Simulation summary

Crystal	Symmetry	Case	experimental value	Functional	Result
PdInF6	P-1	[100] axis strained uniaxially by +2.4%	-	r2SCAN	lattice parameter a 5.153 Å; b 5.098 Å; unit cell dimension c 5.596 Å; calculated density 5.051 g cm⁻³; mean distance to the closest neighbouring atom 1.997 Å; shortest bond length from Pd to its first coordination sphere 1.968 Å
Li2HCl	R-3m	biaxially strained by +1% in the (0001) plane	-	PBEsol	lattice parameter a 3.367 Å; unit cell dimension c 15.92 Å; calculated density 1.604 g cm⁻³; mean distance to the closest neighbouring atom 2.309 Å; shortest bond length from Li to its first coordination sphere 2.261 Å; longest Li–neighbour distance in the first coordination sphere 2.455 Å
Ba2TlNbO6	R-3	[0001] axis strained uniaxially by -0.8%	-	HSE06	lattice parameter a 5.958 Å; unit cell dimension c 14.38 Å; calculated density 7.529 g cm⁻³; mean distance to the closest neighbouring atom 2.163 Å; shortest bond length from Nb to its first coordination sphere 1.978 Å; longest Nb–neighbour distance in the first coordination sphere 1.978 Å
MgVBr6	R-3	biaxially strained by -1.5% in the (0001) plane	-	r2SCAN	lattice parameter a 6.369 Å; unit cell dimension c 17.66 Å; calculated density 4.453 g cm⁻³; mean distance to the closest neighbouring atom 2.510 Å; shortest bond length from Mg to its first coordination sphere 2.666 Å; longest Mg–neighbour distance in the first coordination sphere 2.666 Å
Pt3Se	Cmcm	12 GPa	-	r2SCAN	lattice parameter a 8.703 Å; b 5.252 Å; unit cell dimension c 5.508 Å; calculated density 17.52 g cm⁻³; mean distance to the closest neighbouring atom 2.506 Å; shortest bond length from Se to its first coordination sphere 2.472 Å
PbSrSn2O6	P4/mmm	6 GPa	-	r2SCAN	lattice parameter a 4.029 Å; unit cell dimension c 8.060 Å; calculated density 7.971 g cm⁻³; mean distance to the closest neighbouring atom 2.179 Å; avg. NN distance at the Sn site (6 neighbors) 2.015 Å
Y3Si5N9O	Pbcm	-	a = 4.97, b = 16.119, c = 10.628 Å (150 K, diffraction, on the paper's own axes)	HSE06	lattice parameter a 4.966 Å; b 16.13 Å; unit cell dimension c 10.65 Å; calculated density 4.278 g cm⁻³; mean distance to the closest neighbouring atom 1.810 Å
TiHf2NbO8	Cm	-	-	r2SCAN	lattice parameter a 10.86 Å; b 3.935 Å; unit cell dimension c 7.877 Å; calculated density 6.616 g cm⁻³; mean distance to the closest neighbouring atom 2.006 Å; angle between the a and c axes of the conventional cell 111.0 °